DFT results

orthorhombic CuW2 [Fmmm] by PET-OMAD-S (machine-learned potential) => incompressibility 242 GPa
monoclinic In2Al2PAs3 [C2/m] by CHGNet 0.3.0 (machine-learned potential) => cell volume per atom 21.8 Å³/atom
orthorhombic GaAs [Cmc21] by DFT-PBEsol => modulus of rigidity (Hill average) 42.36 GPa, aggregate Young's modulus Y (VRH) 105.6 GPa, Poisson's ratio ν_H in the Hill approximation 0.246, longitudinal sound speed in the polycrystalline material 4.872 km/s, polycrystalline shear wave velocity 2.828 km/s, Debye temperature from elastic constants 330.1 K [measured: GaAs (F-43m): shear modulus = 48.7 GPa, Young's modulus = 119 GPa (single crystal), Poisson's ratio = 0.244 (isotropic average of measured elastic constants), longitudinal speed of sound = 5.24 km/s, transverse speed of sound = 3.35 km/s (300 K); GaAs (zincblende, F-43m): Debye temperature = 346 K (from elastic constants)]
Sc3Zn2Ga [P-3m1] by PET-MAD-S 1.6 (machine-learned potential) (remark: without LO-TO splitting) => highest phonon wavenumber at q = 0 (without LO–TO splitting) 224 1/cm
rhombohedral MoLi3S3F3 [R3] by PBEsol+DMFT => largest long-lived d-shell local moment in the paramagnetic state 0.000 μ_B, largest equal-time local magnetic moment of any d shell 1.727 μ_B
trigonal Sr2SF2 [P-3m1] by vdW-DF-C09 => lowest zone-centre optic mode frequency (negative when imaginary) 106.5 1/cm
trigonal Al6As5Sb [P3m1] by DFT-PBEsol => heat of formation -0.36 eV/atom
monoclinic Cd2MgSe3 [Cc] by optB88-vdW (remark: doubtful: it includes the strain energy of another functional's geometry) => heat of formation -0.84 eV/atom
BaSrAs2 [P-6m2] by DFT-HSE06 => calculated minimum vertical band gap 1.338 eV
tetragonal AlB3N4 [P-4m2], pressurized to 6 GPa by HSE06+BSE => n at 589 nm including e–h interaction 2.153
rhombohedral Mo2O3 [R-3c] by HSEsol+SOC => DOS near E_F (about ±0.4 eV) 0.108 states/eV per atom
α-V2O5 [Pmmn] by DFT-r2SCAN => cell length a 3.541 Å, mass density 3.386 g cm⁻³, average nearest-neighbor distance 1.687 Å, largest O–ligand distance in the first coordination shell 2.028 Å [measured: a = 3.564, b = 11.512, c = 4.368 Å (292 K, diffraction, on the paper's own axes), density = 3.357 g/cm³]